According to DFT-PBEsol, SbAl (space group I41/amd) has a cell volume per atom of 22.3 Å3/atom. Experiment gives SbAl (F-43m) a volume of 28.86 Å³/atom (diffraction). According to PBE+D3(BJ), ordered Si<sub>0.5</sub>Sn<sub>0.5</sub> (space group P-6m2, no. 187) has a cell volume per atom of 27.3 Å3/atom. According to DFT-PBEsol, ordered Ge<sub>0.25</sub>Si<sub>0.75</sub> (space group P-4m2, no. 115) (-0.8% biaxial strain in the (001) plane) has a cell volume per atom of 20.4 Å3/atom. At the PET-OMAD-S (machine-learned potential) level, C15 ZrV<sub>2</sub> shows a cell volume per atom of 15.9 Å3/atom. In the lab, it shows a volume of 17.15 Å³/atom (diffraction).